Calculated properties

PBE+D3(BJ) predicts that ordered Hf0.5Zr0.5S2 [P2/m, #10] ((100) plane strained biaxially by -1%) (remark: without LO-TO splitting) has a highest optical phonon frequency at Γ of 331 cm-1.
r2SCAN+rVV10 gives CsCl-type CoAl (at the lattice parameters of CoFe) an elastic modulus C12 of 140.7 GPa, an elastic modulus C44 of 160.4 GPa, a maximum site-projected spin moment of 0.145 Bohr magnetons, a Poisson's ratio (Voigt–Reuss–Hill average) of 0.244, a longitudinal wave velocity of the polycrystalline aggregate of 7.374 km s⁻¹ and a transverse elastic wave velocity in the polycrystal of 4.288 km s⁻¹.
RPBE predicts that a 2D slab of CdF2 (uniaxially strained by +1.6% along a shortest lattice vector) has an average electron effective mass of 0.58 m₀.
DFT-PBEsol gives Ti2SiGe [Pmmm] (-1.5% biaxial strain in the (001) plane) a V/N of 14.7 Å^3/atom.
r2SCAN+rVV10 predicts that SnO [Pmn21] has a computed minimum direct band gap of 2.292 eV. In the lab, SnO (P4/nmm) shows a smallest direct gap of 2.27 eV.
DFT-PBEsol predicts that TaMo2B6 [P6/mmm] has a lattice parameter along the a axis of 3.060 Å, a cell length c of 9.747 Å, a calculated density of 9.197 g/cm^3 and an average nearest-neighbor distance of 1.976 Å.
rVV10 gives SnPBr [P3m1, #156] (remark: doubtful) an average electron effective mass of 0.33 m₀.
hybrid DFT (HSE06) gives TiO2-II [Pbcn] (-0.8% uniaxial strain along [001]) a computed band-gap energy of 4.17 eV. Experimentally, TiO2 (Pbcn) has an optical gap of 3.18 eV (nanostructure, roughly, taken as an indirect gap, at an unstated temperature, by EELS and diffuse reflectance, on a nanocrystalline powder).
DFT (r2SCAN) gives RuH3 [R-3c, #167] a computed band-gap energy of 0.00 eV.
DFT (LDA) predicts that β-Y2Si2O7 has an average electron effective mass of 0.53 m₀.
DFT-PBEsol gives pyrite PtP2 (biaxially strained by +3% in the (001) plane, cell otherwise fixed) (remark: without LO-TO splitting) a highest optical phonon frequency at Γ of 463 cm-1.
DFT-PBEsol predicts that GaN (+0.5% uniaxial deformation along [11-20]) has a computed minimum direct band gap of 1.848 eV. Measurements on unstrained GaN (wurtzite, P63mc) find a band gap of 3.5 eV.
GFN1-xTB (tight binding) gives ordered Ge0.0625Si0.9375 [Amm2, #38] (biaxially strained by +1.5% in the (010) plane, cell otherwise fixed) a directionally averaged hole effective mass (harmonic mean) of 0.302 m₀, an E(ε) − E(0) of 5.791 meV per atom and an average in-plane normal stress (+ tensile, − compressive) of 2.676 GPa.
LAK predicts that Fe3Co2Mn [P4/mmm, #123] ((001) plane strained biaxially by -3%) has an electronic density of states near the Fermi level (within about 0.2 eV) of 0.360 states/eV per atom, a spin polarization ratio near the Fermi energy of -16.81 % and a maximum site-projected spin moment of 3.034 Bohr magnetons.
PBE+D3(BJ) predicts that beta-AgAlO2 (8 GPa) has a computed band-gap energy of 0.92 eV. Measurements on AgAlO2 (Pna21) at ambient pressure find a band gap of 2.83 eV.
DFT-PBE predicts that PbC3O8 [Cmmm, #65] has an electronic density of states near the Fermi level (within about 0.4 eV) of 0.477 states/eV per atom.
DFT-PBE gives Y2InN3 [Immm, #71] a shear modulus (VRH average) of 90.73 GPa, a Young's modulus (Voigt–Reuss–Hill average) of 227.7 GPa, a Poisson's ratio (Voigt–Reuss–Hill average) of 0.255, a longitudinal wave velocity of the polycrystalline aggregate of 6.508 km s⁻¹ and a transverse elastic wave velocity in the polycrystal of 3.733 km s⁻¹.
optB86b-vdW gives FePd3Ni3Al [P-4m2, #115] a net magnetic moment μ of 0.62 μ_B/atom.
optB88-vdW gives ScB5N6 [P-6m2, #187] (remark: doubtful: it includes the strain energy of another functional's geometry) a formation energy per atom of -0.45 eV atom⁻¹.
DFT (LDA) gives ScInN2 [P4/mmm] a directionally averaged hole effective mass (harmonic mean) of 0.496 m₀, a shear modulus (VRH average) of 127.9 GPa, a Young's modulus (Voigt–Reuss–Hill average) of 318.7 GPa, an elastic modulus C11 of 407.1 GPa and an elastic modulus C12 of 94.94 GPa.
DFT (r2SCAN) gives CdAu3 [Pm-3m, #221] (remark: doubtful) an electronic density of states near the Fermi level (within about 0.2 eV) of 0.299 states/eV per atom and an avg. Fermi velocity v_F of 11.96 10⁵ m/s.
DFT-PBEsol predicts that In3GaAs4 [R3m] (+1.6% biaxial strain in the (0001) plane, other dimensions held) (remark: without LO-TO splitting) has a highest optical phonon frequency at Γ of 238 cm-1.
DFT-PBE predicts that Ag2BiS3 [P21/c, #14] (remark: doubtful: it includes the strain energy of another functional's geometry) has a formation energy per atom of -0.13 eV atom⁻¹.
DFT (LDA) predicts that BaCoF4 [Cmc21, #36] has a net magnetic moment μ of 0.50 μ_B/atom.
PET-OMAD-S (machine-learned potential) gives Zr2SiN4 [Pm] a frequency of the lowest Γ-point optical mode (negative values denote imaginary frequencies) of -113.6 cm-1.
DFT-PBE gives LiMoP2O8 [P21/c, #14] (-4.5% uniaxial deformation along [100]) a computed band-gap energy of 0.15 eV.
BLYP predicts that KBiO2 [R-3m] (on the lattice of RbBiO2) has an average electron effective mass of 0.35 m₀.
DFT (LDA) gives a sheet of MoSe2 an EA of 4.02 eV.
vdW-DF-cx predicts that Ca2SrP2O8 [R-3m, #166] has a computed band-gap energy of 5.50 eV.
DFT-PBE gives VWO5 [Pmm2, #25] (biaxially strained by +4.5% in the (001) plane, cell otherwise fixed) an average nearest-neighbor distance of 1.860 Å, a shortest V–neighbor distance in the first coordination shell of 1.647 Å and a longest V bond length in the first coordination shell of 1.818 Å.
DFT-PBEsol gives RuCoAl2 [P4/mmm, #123] (remark: without LO-TO splitting) a highest optical phonon frequency at Γ of 386 cm-1.
PET-MAD-S 1.6 (machine-learned potential) predicts that TiW [Cmmm] (+2.4% uniaxial strain along [001]) has a frequency of the lowest Γ-point optical mode (negative values denote imaginary frequencies) of 133.4 cm-1.